Simulation summary

1. cubic BeMn16Nb15(100) (Fm-3m), non-spin-polarized: DFT (r2SCAN) surface formation energy 3.37 J m-2
2. orthorhombic CaSrSi (Pnma): DFT (r2SCAN) mean atomic volume 30.2 Å^3/atom [measured: volume = 30.63 Å³/atom (diffraction)]
3. Fe15Rh8B6 (Fm-3m): DFT (r2SCAN) largest atomic magnetic moment 3.35 μ_B, magnetisation μ0M 1.63 T, magnitude of the spin polarization at the Fermi level 44 %, min(E_non-FM) − EFM 68 meV per magnetic atom
4. orthorhombic LiLaSiO4 (lithium lanthanum orthosilicate) (Pnma): DFT (r2SCAN) crystal density 4.61 g/cm3, cohesive energy of the solid 6.22 eV per atom
5. Li3CaYSiN4 (C2/m): DFT (r2SCAN) crystal density 3.50 g/cm3, decomposition energy (negative if stable) 68 meV per atom, cohesive energy of the solid 4.65 eV per atom
6. monoclinic Al3CaSiN5(301) (P21): DFT (r2SCAN) surface formation energy 1.88 J m-2
7. monoclinic CuGeSiP3 (Cm): DFT (r2SCAN) E_form -0.20 eV per atom
8. monoclinic Ti3PbO7 (P21/m): the study of doping limits (r²SCAN, against HSE06's band edges) depth of the n-type pinning level below the bottom of the conduction band 0.48 eV, p-type doping limit relative to the valence band maximum 0.81 eV
9. rhombohedral ThSrB4C2(10-17) (R-3m): DFT (r2SCAN) surface formation energy 1.32 J m-2
10. rhombohedral Ga3InS5(10-10) (R32): r²SCAN+rVV10 ionisation energy 5.29 eV
11. Ta2O5 (Pnma): hybrid DFT (HSE06) calculated E_gap 4.53 eV [measured: Ta2O5 (phase not stated): band gap = 4.0 eV (approximate)]
12. tetragonal Au2LaGe2 (I4/mmm): DFT (r2SCAN) E_form -0.65 eV per atom
13. orthorhombic W3TaB4 (Imm2): DFT (r2SCAN) E_form -0.51 eV per atom
14. monoclinic Mn4Pr3PbO12 (Pm): DFT (r2SCAN) mean atomic volume 11.7 Å^3/atom
15. hexagonal BeNaSb (P63/mmc): r²SCAN+rVV10 K0 38 GPa
16. Hf2Si3Se (Cmcm): r²SCAN+rVV10 net magnetic moment μ 0.00 μB/atom
17. monoclinic Sr3CuO6 (P21/c): r²SCAN+U+rVV10 mean atomic volume 14.4 Å^3/atom
18. orthorhombic OsMoSi (Pnma): DFT (r2SCAN) K0 264 GPa
19. trigonal Ti6LaN9 (P-31m), H_i center: DFT (r2SCAN) relaxation volume of one H interstitial 0.1 Å^3, Δμ_tot of the cell upon incorporation of a single H atom 0.00 μ_B
20. Na2Sc5AlSn2O2 (I4/mmm): DFT (r2SCAN) K0 55 GPa
21. NiAlO(AsO4) (P-1): r²SCAN+U E_form -2.02 eV per atom
22. tetragonal YSi (yttrium monosilicide) (I41/amd), (001) slab: r²SCAN+rVV10 surface formation energy 1.22 J m-2
23. orthorhombic HfSr2Te4 (Pbam): r²SCAN+rVV10 K0 39 GPa
24. monoclinic FeSc2Ge2 (C2/m): DFT (r2SCAN) average vacancy-set energy 1.66 eV